DFT results

1. monoclinic MoPAs [C2/m]: DFT-PBEsol mean atomic volume 15.3 Å³/atom
2. orthorhombic TaAgAl [Imma]: HSEsol mean atomic volume 15.9 Å³/atom
3. TaNbV10 [C2/m]: hybrid DFT (HSE06) mean atomic volume 13.9 Å³/atom
4. orthorhombic Cr2Fe3CoGa2C2 [Fmmm]: SevenNet-0 (machine-learned potential) mean atomic volume 11.0 Å³/atom
5. rhombohedral KN3 [R-3m]: vdW-DF-cx mean atomic volume 20.4 Å³/atom [lab value: KN3 (I4/mcm): volume 16.62 Å³/atom (diffraction)]
6. orthorhombic Ba2PtO4 [Pbam]: HSE12 mean atomic volume 15.9 Å³/atom
7. rhombohedral MgLaPtAu [R3m]: DFT-PBEsol mean atomic volume 21.7 Å³/atom
8. Sr2RuH6 [Fm-3m], +1% biaxial strain in the (001) plane: DFT-PBEsol mean atomic volume 12.0 Å³/atom [lab value: unstrained Sr2RuH6 (Fm-3m): volume 12.19 Å³/atom (diffraction)]
9. monoclinic Lu2SbTe [C2/m]: r²SCAN+D3(BJ)-ATM mean atomic volume 27.4 Å³/atom
10. hexagonal Ag3Cu [P63/mmc]: PET-MAD-S 1.6 (machine-learned potential) mean atomic volume 15.9 Å³/atom
11. Hf4SnPN2 [P-6m2]: DFT (r2SCAN) mean atomic volume 15.6 Å³/atom
12. trigonal HfSnS2Te2 [P3m1]: optB88-vdW mean atomic volume 28.3 Å³/atom
13. orthorhombic MgMn2Au2Sn [Imm2]: DFT-PBEsol (remark: not the ground state) mean atomic volume 18.0 Å³/atom
14. hexagonal TiCuAg [P63/mmc]: EAM (force field) mean atomic volume 16.1 Å³/atom
15. laitakarite (Bi4Se3), -3% [1-100] uniaxial strain: SCAN+rVV10 mean atomic volume 29.9 Å³/atom [lab value: unstrained Bi4Se3 (R-3m): volume 30.08 Å³/atom (diffraction)]
16. orthorhombic In4Sn3Pb [C222]: HISS mean atomic volume 27.3 Å³/atom